Within PET-OMat-S (machine-learned potential), MnNiZn6 (space group I4/mmm, No. 139) (at 12 GPa) (remark: doubtful) is found to have a volume per atom of 12.2 Å^3/atom.

Within DFT-PBEsol, Ag2MgSiO4 (space group I-4, No. 82) (at 4 GPa) is found to have a reciprocal of the direction-averaged inverse hole effective mass of 2.256 m₀.

Li2SiSe2S (space group Cmc21) was studied in PBEsol+D3(BJ) (remark: doubtful: it includes the strain energy of another functional's geometry), where its formation enthalpy equals -0.93 eV atom⁻¹.

Within DFT-PBEsol, NaTiSe4 (space group P2_1/c, No. 14) (+2% isotropic strain within the (010) plane) is found to have a softest optical mode frequency at q = 0 (negative if unstable) of 30.53 cm-1.

ZrPt4S7Se3 (space group P3m1, No. 156) was studied in MN12-SX, where its theoretical band-gap energy equals 0.41 eV.

Within DFT-PBEsol, MnIr2Al3 (space group P4/mmm, No. 123) is found to have a unit-cell parameter a of 2.948 angstrom, a c-axis lattice parameter of 8.970 angstrom, a crystal density of 11.09 g cm⁻³, a mean nearest-neighbor separation of 2.554 angstrom, a minimum first-shell coordination distance d_min of Al of 2.531 angstrom and a maximum first-shell bond length around aluminum of 3.050 angstrom.

Within DFT (r2SCAN), Y2C3 (space group I-43d, No. 220) (ε_[110] = -3%, uniaxial) is found to have a volume per atom of 13.9 Å^3/atom.

Rb2Li2ZrS4 (space group P2) (C222 order with 100% unlike pairs) was studied in optB88-vdW, where its theoretical band-gap energy equals 2.86 eV.

Within DFT-PBEsol, Mg2YTaO6 (space group R3, No. 146) is found to have an electron band mass of 1.73 m₀.

NbW5Mo (space group Fmm2, No. 42) (+0.75% isotropic strain within the (001) plane) was studied in DFT (r2SCAN), where its maximum first-shell bond length around tungsten equals 3.240 angstrom and its lattice strain Δd/d0 of the (001) planes equals -0.631 %.

Within rev-vdW-DF2, SeO2 (space group P4_2/mbc, No. 135) (ε_[100] = -1.2%, uniaxial) is found to have a volume per atom of 14.7 Å^3/atom. Measurements on unstrained SeO2 (P42/mbc) find a volume of 14.58 Å³/atom (139 K, diffraction).

Within GFN1-xTB (tight binding), Sn4Ge3Si3 (space group Imm2, No. 44) (-4.5% isotropic strain within the (001) plane) is found to have a ΔE vs. the undeformed cell of 26.96 meV/atom and an average in-plane stress (σxx + σyy)/2 (tensile > 0) of -3.320 GPa.

CaSb (space group P6_3/mmc, No. 194) (+4.5% biaxial strain in (0001), no Poisson relaxation) was studied in DFT-PBEsol (remark: doubtful: the k-mesh, or the interpolation on it, may be too coarse), where its ΔE vs. the undeformed cell equals 35.37 meV/atom and its average in-plane stress (σxx + σyy)/2 (tensile > 0) equals 3.634 GPa.

Sr2SnS3 (space group C2/c, No. 15) was studied in evGW0@PBEsol, where its theoretical band-gap energy equals 2.77 eV.

Within optB88-vdW, MgTaCu4 (space group F-43m, No. 216) is found to have a volume per atom of 13.9 Å^3/atom.

Within DFT (r2SCAN), gamma-Ba4Ta2O9 (space group P6_3/m, No. 176) is found to have an ε(0) of 17.0.

L12 PtCo3 was studied in EAM (force field), where its softest optical mode frequency at q = 0 (negative if unstable) equals 150.4 cm-1.

InGa6N4As3 (space group R3m, No. 160) was studied in r2SCAN+SOC, where its N(E) within ~0.4 eV of EF equals 0.089 states/eV per atom.

Within DFT-PBEsol, SrPtF6 (space group Fm-3m, No. 225) (+1.5% isotropic strain within the (001) plane) is found to have a volume per atom of 20.5 Å^3/atom.

Within DD-RSH-CAM, LiAg2Cl3 (space group Cmmm, No. 65) is found to have a median energy of optical excitations of 11.58 eV.

Within DFT-PBEsol, Na5NpO6 (space group C2/m, No. 12) (+0.75% isotropic strain within the (100) plane) is found to have an ε(0) of 13.0.

Mn3Al2B2 (space group Cmmm, No. 65) (in the ferromagnetic phase) was studied in HISS, where its N(E) within ~0.4 eV of EF equals 0.210 states/eV per atom, its spin polarisation in the vicinity of the Fermi level equals -28.72 % and its largest local spin magnetic moment μ_spin equals 3.393 μ_B.

CuHfN2 (space group I4_1/amd, No. 141) was studied in PET-MAD-S 1.6 (machine-learned potential), where its volume per atom equals 11.2 Å^3/atom.

CaCd2AsSb (space group P3m1, No. 156) was studied in hybrid DFT (HSE06), where its theoretical minimum vertical band gap equals 0.453 eV.

Within DFT (r2SCAN), ZrCo7 (space group P-6m2, No. 187) (lattice fixed to that of TiCo7) is found to have a compression modulus of 244 GPa.

Within WC, Sn3SeTe2 (space group I4/mmm) is found to have a volume per atom of 30.3 Å^3/atom.

Within r2SCAN+SOC, RbPbCl3 (space group R-3c, No. 167) is found to have a formation enthalpy of -1.67 eV atom⁻¹.

Within OFR2, PtVMoS6 (space group Cm, No. 8) is found to have a N(E) within ~0.2 eV of EF of 0.355 states/eV per atom.

Within DFT-PBEsol, Ti6MgS2 (space group P-62m, No. 189) is found to have a formation enthalpy of -0.54 eV atom⁻¹.

Within DFT-PBEsol, HfZr3P4 (space group P3m1, No. 156) is found to have a N(E) within ~0.4 eV of EF of 0.290 states/eV per atom.

Within MACE-MPA-0+D3(BJ) (machine-learned potential), Cd3ZnS3Se (space group Amm2, No. 38) is found to have a formation enthalpy of -0.66 eV atom⁻¹.

Within DFT (r2SCAN), K4Sn4As2SbP (space group Cm) (on the lattice of K4Pb4As2SbP) is found to have a theoretical band-gap energy of 0.44 eV.